{"compound": "Li2W2P3Cl", "space_group": "P63/mmc", "method": "HSE", "theoretical E_gap [eV]": 0.00}
{"compound": "Hg2O", "space_group": "C2/c", "method": "r²SCAN+rVV10", "G-modulus [GPa]": 10, "modulus of elasticity [GPa]": 29}
{"compound": "montroydite (HgO)", "space_group": "Pnma", "method": "r²SCAN+rVV10", "D_calc [g/cm^3]": 11.22, "cohesive energy (E_coh) [eV per atom]": 2.24, "measured": "density 11.14 g/cm³ (293 K, red form), cohesive energy 400 kJ/mol (heats of formation)"}
{"compound": "Na2HgSnS4", "space_group": "Pmn21", "method": "GGA-PBE", "D_calc [g/cm^3]": 3.65, "cohesive energy (E_coh) [eV per atom]": 2.89}
{"compound": "PbBiO2Br", "space_group": "P4/nmm", "method": "r²SCAN+rVV10", "maximum on-site magnetic moment [Bohr magnetons]": 0.08, "μ_0M_s [T]": 0.01, "abs(P(EF)) [%]": 62, "energy change from FM to the most stable non-FM ordering [meV per magnetic atom]": 4.1}
{"compound": "AuNa5Sb2", "space_group": "Pmma", "method": "r²SCAN+rVV10", "theoretical E_gap [eV]": 0.16}
{"compound": "CaAl2Si2-type BaCd2As2", "space_group": "P-3m1", "method": "GGA-PBE", "enthalpy of formation [eV per atom]": -0.66}
{"compound": "BiLaOTe2", "space_group": "R-3m", "method": "r²SCAN+rVV10", "volume [A^3/atom]": 28.7}
{"compound": "SnO2", "space_group": "Cmmm", "method": "HSE", "theoretical E_gap [eV]": 0.00, "measured": "SnO2 (rutile, P42/mnm): band gap 3.8 eV (powder, UV-vis-NIR diffuse reflectance)"}
{"compound": "Ba2TeCl3", "space_group": "I4/mmm", "method": "r²SCAN+rVV10", "total magnetic moment per atom [μ_B/atom]": 0.00}
{"compound": "YF3", "space_group": "P63/mmc", "method": "r²SCAN+rVV10", "theoretical E_gap [eV]": 6.65}
{"compound": "LiHS", "space_group": "Ama2", "method": "GGA-PBE", "D_calc [g/cm^3]": 1.38, "formation energy with respect to competing phases [meV atom⁻¹]": -23, "cohesive energy (E_coh) [eV per atom]": 3.09, "measured": "LiHS (P42/mmc): density 1.38 g/cm³"}
{"compound": "AlLu3O6", "space_group": "R-3", "method": "GGA-PBEsol", "enthalpy of formation [eV per atom]": -3.47}
{"compound": "P4S3Br2", "space_group": "P21/m", "method": "r²SCAN+D4", "D_calc [g/cm^3]": 2.52, "formation energy with respect to competing phases [meV atom⁻¹]": 62}
{"compound": "Ga2MgS4", "space_group": "I-4", "method": "r²SCAN", "D_calc [g/cm^3]": 3.12, "formation energy with respect to competing phases [meV atom⁻¹]": 6, "cohesive energy (E_coh) [eV per atom]": 3.82}
{"compound": "CdSb6S8I4", "space_group": "P-1", "method": "HSE", "theoretical Eg^dir [eV]": 2.25}